Task: estimate the PET-MAD-S 1.6+D3(BJ) (machine-learned potential) result for AuCN (space group R3m).
Answer: V/N 19.2 Å^3/atom

Q: What does r2SCAN give for N6Nb5Ti (space group P-62m)?
A: The V/N is 10.5 Å^3/atom.

Q: What does HSE06 give for MgPbS2 (space group R-3m)?
A: The V/N is 21.9 Å^3/atom.

Task: estimate the r2SCAN result for Al3AsInP2Sb (space group Amm2) (P = 4.5 GPa).
Answer: V/N 23.0 Å^3/atom

Task: estimate the PET-MAD-S 1.6 (machine-learned potential) result for Sr4Li3AgAs4 (space group Imm2).
Answer: V/N 24.1 Å^3/atom

Q: What does SevenNet-l3i5+D3(BJ) (machine-learned potential) give for HfO4Zn2 (space group Imma)?
A: The V/N is 11.9 Å^3/atom.

Q: What does PET-OMat-S (machine-learned potential) give for AsGaIn4Sb4 (space group Imm2) (biaxial ε∥ = -2.4%, (001) plane)?
A: The V/N is 33.0 Å^3/atom.

Task: estimate the GFN1-xTB (tight binding) result for Se3Zr (space group P2_1/m) (biaxial ε∥ = -1.5%, (001) plane).
Answer: V/N 21.6 Å^3/atom
In the lab, unstrained Se3Zr (P21/m) shows a volume of 23.74 Å³/atom (diffraction).

Q: What does MACE-MPA-0 (machine-learned potential) give for CGeSi8 (space group R3m)?
A: The V/N is 18.8 Å^3/atom.

Q: What does r2SCAN+D3(BJ) give for Ti2Nb2SeS (space group Imma)?
A: The V/N is 17.5 Å^3/atom.

Q: What does LDA give for CsMg2NaP2 (space group P4mm)?
A: The V/N is 25.4 Å^3/atom.

Task: estimate the r2SCAN+D4+SOC result for Hg3MgS2SeTe (space group Cm).
Answer: V/N 27.6 Å^3/atom